Calculated properties

thorium monosilicide (ThSi) (#194), neutral vacant Si site, 32-atom cell
functional: GGA-PBEsol
N(E) within ~0.4 eV of E_F: 0.605 states/eV per atom

Ga2AlB3N6 (#8)
functional: PET-OMat-S (machine-learned potential)
bulk elastic modulus: 231 GPa

LaOBiSe2, free-standing 2D crystal
functional: PBEsol+D3(BJ)
remark: doubtful: it includes the strain energy of another functional's geometry
E_f: -1.63 eV per atom

InAgTeSe (#25)
functional: GGA-PBE
θ_D from the mean sound velocity: 163.3 K

ordered Mg0.25Cd0.5Zn0.25O (#156)
functional: GGA-PBEsol
mean atomic volume: 14.0 Å³/atom

BaAg2TiSe4 (I222)
functional: GGA-PBEsol
remark: doubtful: the gap is so narrow that the bands may be crossed or inverted
calculated minimum vertical band gap: 0.026 eV

open-framework elemental silicon (Si24) (#63), neutral Li interstitial, 36-atom cell, from the pure elements
functional: RPBE
remark: doubtful: it includes the strain energy of another functional's geometry
energy of formation: -0.04 eV

ReMn5Pt2 (P4/mmm), neutral Pt vacancy (next to 12 Mn), 32-atom cell, from the pure elements
functional: GGA-PBE
energy of formation: 3.58 eV

TaYBr8 (#3)
functional: SevenNet-l3i5+D3(BJ) (machine-learned potential)
bulk elastic modulus: 12 GPa

B1 lithium chloride(1 1 0), 7.2 Å film
functional: PBE+D3(BJ)
calculated energy gap: 5.15 eV
experiment: bulk LiCl (NaCl structure, Fm-3m): band gap 9.4 eV

PdTiSi2 (#11), Sn incorporated on the Si sublattice (9-fold site), 25% Sn
functional: revTPSS
N(E) within ~0.4 eV of E_F: 0.520 states/eV per atom

rutile magnesium difluoride(1 0 0), 4.6 Å film
functional: HSE06@PBE
calculated energy gap: 8.67 eV
experiment: bulk MgF2 (P42/mnm): band gap 12.0 eV

TiTaRu2 (P4/mmm)
functional: GGA-PBE
a: 3.111 Å
unit-cell edge length c: 6.308 Å

H4NBr (P-43m)
functional: r²SCAN
a: 4.010 Å
theoretical density: 2.522 g cm⁻³
mean NN distance: 1.268 Å
minimum nearest-neighbour distance: 1.033 Å
experiment: a = 4 Å (diffraction); H4NBr (solid, Pm-3m): density 2429 kg/m³ (293 K)

SbI3, sheet
functional: r²SCAN
average in-plane Young's modulus of the sheet: 13.59 N/m

ordered SnS1.25Se0.75 (#160)
functional: GGA-PBE
elastic constant C13: 14.70 GPa
elastic constant C33: 70.84 GPa
elastic constant C44: 19.08 GPa
ν (Hill average): 0.235

Al4Ga3P7 (#160), Pb incorporated on the Ga sublattice (site 3 of 3), 1 in 9
functional: GGA-PBE
remark: doubtful: it includes the strain energy of another functional's geometry
substitution energy E_sub: 2.23 eV

ordered In0.5Al0.5As0.25P0.5Sb0.25 (#6)
functional: PET-OMAD-S (machine-learned potential)
polycrystalline longitudinal sound velocity: 4.743 km/s
v_t (polycrystal): 2.550 km/s
θ_D from the mean sound velocity: 288.0 K

Pb3SSeTe(11-20) (#156), 6.5 Å film
functional: HSE06@PBE
calculated energy gap: 0.90 eV

ordered Mg0.75Cd0.125Zn0.125O (#123), neutral Cd-on-Mg antisite (site 1 of 3), 32-atom cell
functional: GGA-PBE
calculated largest spacing between adjacent energy levels near the Fermi level: 1.140 eV
calculated highest occupied to lowest unoccupied eigenvalue gap: 1.140 eV

PdCoGe2(1 0 0) (#4), 9.5 Å film
functional: GGA-PBEsol
surface energy: 1.32 J/m^2

NbSiC2 (#186), N incorporated on the C sublattice (next to 3 Nb and 1 Si), 1 in 16
functional: DFT-LDA
a: 3.157 Å
unit-cell edge length c: 11.00 Å
average distance from the dopant site to its 4 nearest neighbors: 1.968 Å
relative change in mean atomic volume: -0.501 %

Bi4PO4Cl(0 1 0) (#12), 7.8 Å film
functional: WC
valence band maximum below the vacuum level: 4.48 eV

PdCoPt6Si8 (#6)
functional: GGA-PBEsol
E_f: -0.72 eV per atom